cubic GaLiSi (F$\bar{4}$3m, #216) by MS2 → atomic volume 17.0 Å³ per atom; vs measured: volume 18.83 Å³/atom (diffraction)
zinc-blende CdSe (F-43m), at 3 GPa by HSE06 hybrid DFT → calculated minimum vertical band gap 1.360 eV; vs measured: CdSe (zincblende, F-43m) at ambient pressure: band gap 1.7 eV (300 K)